Simulation summary

Q: What does r2SCAN give for the (001) facet of LiCu₃ in Pmmn (remark: on (001), with the saddle 0.09 eV below the gas)?
A: The CO₂ dissociation barrier starting from the gas-phase molecule at the r2SCAN level is 0.00 eV.

Q: What does r2SCAN+rVV10 give for the (112) facet of CdBe₄Te₅ in C2?
A: The surface energy is 0.50 J/m2.

Task: estimate the r2SCAN result for Bi₆RuO₁₂ in P-1.
Answer: maximum local moment m_max 1.06 Bohr magnetons, μ_0M_s 0.00 T, Fermi-level spin polarization magnitude 0.00 % and energetic preference for ferromagnetism over the lowest-lying alternative ordering -5 meV per magnetic atom

Q: What does r2SCAN give for Ni₇Pt₂B₈ in C2/m?
A: The atomic volume is 8.8 Å³ per atom.

Q: What does r2SCAN give for the (100) facet of TiFeSb in Pnma?
A: The E_vac − E_F is 3.23 eV.

Task: estimate the HSE06 with spin-orbit coupling where it matters, at 300 K result for Mg₄CdO₅ in I4/m.
Answer: HSE06 electron DOS mass 0.33 mₑ

Q: What does r2SCAN+rVV10 give for tetragonal terbium pyrogermanate (remark: 4f moments left out)?
A: The magnetic moment per atom is 0.00 μB/atom.

Task: estimate the HSE06 result for PmAlO₃ in R-3c (remark: 4f levels left out).
Answer: calculated band gap 6.01 eV

Q: What does r2SCAN+rVV10 give for CsPtGa₄Ge₂ in P4/mmm?
A: The magnetic moment per atom is 0.00 μB/atom.

Task: estimate the r2SCAN result for LiCu₂BeAlTe₄ in Pnma.
Answer: formation enthalpy -0.44 eV per atom

Task: estimate the r2SCAN result for YAlSi in Cmcm.
Answer: ρ 4.07 g/cc, energy relative to competing phases -10 meV atom⁻¹, cohesive energy 4.79 eV per atom and Fermi-level density of states 0.28 per eV per atom

Task: estimate the r2SCAN result for the (10-11) facet of RuIr₂Zn₉ in P6₃/mmc.
Answer: E_vac − E_F 4.32 eV

Q: What does r2SCAN+rVV10 give for magnesium tetraboride in Pnma?
A: The Wulff shape elongation is 1, the equilibrium crystal shape (ECS) flatness is 1.24, the Wulff area fraction of the main facet family is 31 %, the ⟨γ⟩_Wulff is 2.31 J/m2, the E_form (5 nm NP) is -0.018 eV per atom and the Wulff shape sphericity Ψ is 0.95.

Task: estimate the r2SCAN result for Th₂Co₂In in Cmmm.
Answer: magnetic moment per atom 0.00 μB/atom

Q: What does r2SCAN give for BaLa₂W₆Si₆C₃ in P4/mmm?
A: The shear elastic modulus is 116 GPa and the Young modulus is 278 GPa.

Q: What does r2SCAN+rVV10 give for Bi₃SbS₆ in Pm?
A: The atomic volume is 25.9 Å³ per atom.

Task: estimate the r2SCAN result for CdZn₇Se₈ in F-43m.
Answer: magnetic moment per atom 0.00 μB/atom

Task: estimate the HSE06 result for CdTi₄(AsO₄)₆ in R-3.
Answer: calculated lowest direct bandgap 4.83 eV

Task: estimate the r2SCAN result for the (111) surface of Zn9In(CN2)10 in P1.
Answer: surface energy 0.42 J/m2

Q: What does r2SCAN give for Zr₂TiO₆ in P4₂/mnm?
A: The ρ is 5.01 g/cc, the energy relative to competing phases is 66 meV atom⁻¹ and the cohesive energy is 7.22 eV per atom.

Task: estimate the r2SCAN result for Li₃Pr₂(BO₃)₃ in P2₁/c.
Answer: atomic volume 10.5 Å³ per atom
As measured, it has a volume of 10.34 Å³/atom (diffraction).

Task: estimate the r2SCAN result for the (001) surface of CaLaAlO4 in I4mm (remark: may be polar).
Answer: surface energy 1.26 J/m2

Q: What does r2SCAN+rVV10 give for Ti₂PTe₂ in P-3c1?
A: The atomic volume is 22.7 Å³ per atom.

Q: What does PBEsol give for NaNd2Co2Si2 in I4/mmm (remark: 4f levels left out)?
A: The calculated band gap is 0.00 eV.